rock-salt NaBr (Fm-3m); DFT (PBEsol); elastic modulus C44 9.24 GPa; ν_VRH 0.263; aggregate compressional wave velocity VP 3.392 km s⁻¹; speed of sound (shear waves, polycrystal) 1.923 km s⁻¹; Debye temperature from elastic constants 214.7 K; vs measured: C44 9.98 GPa (cubic, single crystal, 300 K), Poisson's ratio 0.27 (single crystal, 300 K, isotropic average of handbook single-crystal elastic constants), longitudinal speed of sound 3.357 km/s (rock salt, 298 K, Hill average of single-crystal elastic constants, ultrasonic pulse), transverse speed of sound 1.912 km/s (NaCl structure, polycrystal, derived from elastic constants and density, VRH average), Debye temperature 213.4 K (rock salt, 298 K, from elastic constants, Hill average of room-temperature elastic constants)
B2NP (P3m1), +2.4% strain applied along the [1-100] axis; PET-OMAD-S (machine-learned potential); average volume per atom 8.8 Å3/atom
B2 CaTl; DFT (LDA); electronic DOS in a window of about ±0.2 eV centered on the Fermi energy 0.458 states/eV per atom; average band velocity magnitude at EF 9.251 10⁵ m/s; G_Hill 24.02 GPa; VRH Young's modulus 60.83 GPa; elastic modulus C11 60.26 GPa; elastic modulus C12 34.87 GPa
CaH2 (Fm-3m); DFT (LDA); average volume per atom 12.4 Å3/atom; vs measured: CaH2 (Pnma): volume 12.23 Å³/atom (293 K, diffraction)